First-principles data

formula & symmetry & system & theory & remark & result & experimental value \\
\hline
AlB2-type Al$_{2}$Th (11$\bar{2}$0) surface & - & 4.4 Å film & DFT-PBEsol & - & surface energy 1.59 J/m2 & - \\
C49-titanium disilicide (100) surface & - & 3.5 Å film & DFT (LDA) & - & density of states within about 0.2 eV of the Fermi level 1.191 states/eV per atom & - \\
tetragonal Al$_{4}$CuRh & I422, no. 97 & lithium-on-copper substitution (Li$_{\mathrm{Cu}}$), 1 in 4 & DFT-PBE & doubtful: it includes the strain energy of another functional's geometry & substitution energy 0.51 eV & - \\
monoclinic Ge$_{2}$STe & Cm, no. 8 & boron-on-germanium substitution (B$_{\mathrm{Ge}}$) (site 1 of 2), 1 in 18 & DFT-PBEsol & - & calculated widest gap near the Fermi level 0.390 eV; calculated gap between filled and empty levels 0.000 eV & - \\
wurtzite boron nitride (10$\bar{1}$0) surface & - & 11.0 Å film & DFT-r2SCAN & - & ionization potential 6.63 eV & - \\
monoclinic Sb$_{4}$Se$_{3}$S$_{3}$ & P2/m, no. 10 & two-dimensional structure, 1 layer & PET-OMat-S+D3(BJ) (machine-learned potential) & - & formation energy -0.25 eV/atom & - \\
tetragonal Pt$_{5}$PdGeSi$_{5}$ & P4mm, no. 99 & neutral vacancy on the platinum sublattice (V$_{\mathrm{Pt}}$) (site 5 of 5), 48-atom cell & DFT-PBEsol & - & density of states within about 0.4 eV of the Fermi level 0.208 states/eV per atom & - \\
cubic sodium hydride (110) surface & Fm$\bar{3}$m, no. 225 & 11.9 Å film & DFT (LDA) & - & ionization potential 4.03 eV & - \\
double perovskite Ba2ScNbO6 & Fm-3m & Hf substituting for Nb, 1 in 4 & PW91 & - & calculated widest gap near the Fermi level 2.745 eV; calculated gap between filled and empty levels 0.000 eV & - \\
triclinic Al$_{2}$B$_{12}$CN$_{13}$ & P1, no. 1 & middle pair & rVV10 & - & lattice constant a 8.525 Å; lattice constant b 8.588 Å; lattice constant c 8.582 Å; shortest distance between the two C atoms 3.415 Å & - \\
WC-type zirconium monosulfide & P$\bar{6}$m2, no. 187 & - & DFT-r2SCAN & - & volume 17.9 Å³/atom & ZrS (P4/nmm): volume 19.88 Å³/atom (diffraction) \\
orthorhombic Nb$_{2}$CN (100) surface & Imm2, no. 44 & 4.5 Å film & SevenNet-0 (machine-learned potential) & - & surface energy 2.01 J/m2 & - \\
monoclinic sodium hydroxide & P2$_{1}$/m, no. 11 & neutral native hydrogen interstitial (H$_{\mathrm{i}}$), 24-atom cell & HSE06@PBE & doubtful & calculated widest gap near the Fermi level 2.504 eV & - \\
cubic KCsSe & F$\bar{4}$3m, no. 216 & - & SevenNet-0 (machine-learned potential) & - & lowest optical phonon at the zone centre (negative if imaginary) 69.79 cm⁻¹ & - \\
trigonal Ga$_{2}$TeSe & P3m1, no. 156 & two-dimensional structure, 1 layer & PBEsol+D3(BJ) & - & cleavage energy 0.50 J/m2 & - \\
monoclinic Al$_{3}$Ga$_{2}$P$_{5}$ & Cm, no. 8 & - & DFT-r2SCAN & - & lattice constant a 12.81 Å; lattice constant b 3.866 Å; lattice constant c 9.461 Å; β of the conventional cell 119.5 ° & - \\
trigonal GaIn$_{3}$N$_{3}$As (11$\bar{2}$0) surface & P3m1, no. 156 & 5.4 Å film & revPBE+D3(BJ) & doubtful: it includes the strain energy of another functional's geometry & surface energy 1.00 J/m2 & - \\
trigonal Al$_{2}$InSb$_{3}$ (11$\bar{2}$0) surface & P3m1, no. 156 & 6.7 Å film & DFT-PBE & - & surface energy 0.47 J/m2 & - \\
tetragonal AlGa$_{4}$As$_{5}$ & I$\bar{4}$, no. 82 & neutral vacancy on the aluminum sublattice (V$_{\mathrm{Al}}$), 40-atom cell, from the pure elements & DFT-PBE & doubtful: it includes the strain energy of another functional's geometry & formation energy 3.17 eV & - \\
orthorhombic Pd$_{5}$PtSi$_{3}$ & Amm2, no. 38 & neutral platinum-on-silicon antisite (Pt$_{\mathrm{Si}}$) (next to 7 Pd and 2 Pt), 36-atom cell, from the pure elements & DFT-r2SCAN & - & formation energy 3.64 eV & - \\
tetragonal GaAlP$_{2}$ & P$\bar{4}$m2, no. 115 & - & DFT-PBEsol & - & mean electronic relative permittivity 9.453; long-wavelength refractive index (mean over directions) 3.075 & - \\
tetragonal NbTaC$_{2}$ (110) surface & P4/mmm, no. 123 & 6.7 Å film & DFT-PBEsol & - & surface energy 1.76 J/m2 & - \\
trigonal Cd$_{2}$MgO$_{3}$ (11$\bar{2}$0) surface & P3m1, no. 156 & 6.9 Å film & HSE06@PBE & - & calculated smallest direct gap 2.356 eV & - \\
orthorhombic Ti$_{3}$NbSi$_{4}$ & Pmmm, no. 47 & under +1% of biaxial strain in the (001) plane (on the ordered crystal's own axes) & r2SCAN+rVV10 & - & density of states within about 0.4 eV of the Fermi level 0.551 states/eV per atom & - \\